Simulation summary

Measurements on CdS (F-43m) find a highest zone-centre phonon of 246 cm⁻¹ (film, 4.1 nm, 100 K, in situ resonant Raman). We ran WC on zinc-blende CdS (remark: without LO-TO splitting) and found that its highest zone-center phonon is 254 cm⁻¹.

When cubic YAu$_{2}$Al (Fm$\bar{3}$m) is calculated with AM05, the density of states within about 0.2 eV of the Fermi level is 0.420 states/eV per atom.

When monoclinic K$_{2}$ScSbS$_{4}$ (P2/m) is calculated with SevenNet-0+D3(BJ) (machine-learned potential), the shear modulus (Hill average) is 20.37 GPa, the Young's modulus (Hill average) is 52.70 GPa, the highest zone-centre vibration of the computed cell is 264.0 cm⁻¹, the Poisson's ratio (Hill average) is 0.293, the longitudinal speed of sound in a polycrystal is 4.635 km/s and the transverse speed of sound in a polycrystal is 2.506 km/s.

We ran r2SCANh on MgZnTe2 (Pmc21) (+2.4% biaxial strain in the (100) plane) and found that its theoretical band gap is 2.47 eV.

When CdSi (Cmcm) is calculated with DFT-PBEsol (remark: doubtful: the cell's symmetry or starting geometry may have kept it from a lower structure), the density of states within about 0.4 eV of the Fermi level is 0.345 states/eV per atom and the highest zone-centre vibration of the computed cell is 446.4 cm⁻¹.

When orthorhombic B$_{3}$NP$_{2}$ (Imm2) (+2.4% uniaxial strain along [001]) is calculated with GFN1-xTB (tight binding), the volume is 9.9 Å³ per atom.

We ran DFT-HSE06 on monoclinic Ga$_{2}$AlB$_{2}$Sb$_{5}$ (Cm) and found that its theoretical smallest direct gap is 0.684 eV and its hole mass (harmonic mean over directions) is 0.162 m_e.

We ran DFT-HSE06 on monoclinic ordered Ge$_{0.25}$Si$_{0.75}$ (P2/m) and found that its theoretical band gap is 0.75 eV.

When rhombohedral RuCo$_{2}$Ni$_{2}$ (R$\bar{3}$m) (+1.6% biaxial strain in the (0001) plane) is calculated with DFT-r2SCAN, the density of states within about 0.2 eV of the Fermi level is 1.097 states/eV per atom, the spin polarisation near the Fermi level is -37.32 %, the largest spin moment on one atom is 1.971 μB, the energy relative to the unstrained cell is 8.875 meV/atom and the mean in-plane stress, positive in tension is 7.440 GPa.

When monoclinic MgP$_{2}$O$_{6}$ (C2/m) is calculated with DFT-r2SCAN (remark: doubtful), the hole mass (harmonic mean over directions) is 1.909 m_e.

We ran AFQMC on monoclinic Si$_{2}$AsN$_{3}$ (P2$_{1}$) and found that its cohesive energy is 4.645 eV/atom.

When rhombohedral Zr$_{2}$ZnC (R$\bar{3}$m) is calculated with HSEsol, the theoretical band gap is 0.00 eV.